Computed values

1. Ru2IrO6 (space group P-3m1, No. 164), -1.6% biaxial strain in the (0001) plane: MACE-MPA-0 (machine-learned potential) volume 9.7 Å³/atom
2. Ca2Y3ScO8 (space group Cm, No. 8): MACE-MPA-0 (machine-learned potential) volume 13.9 Å³/atom
3. NaPb4Ta3O12 (space group Im-3m): DFT-HSE06 volume 13.6 Å³/atom
4. C4H6N10 (space group P21/c): rVV10 volume 9.0 Å³/atom; vs measured: volume 9.22 Å³/atom (193 K, diffraction)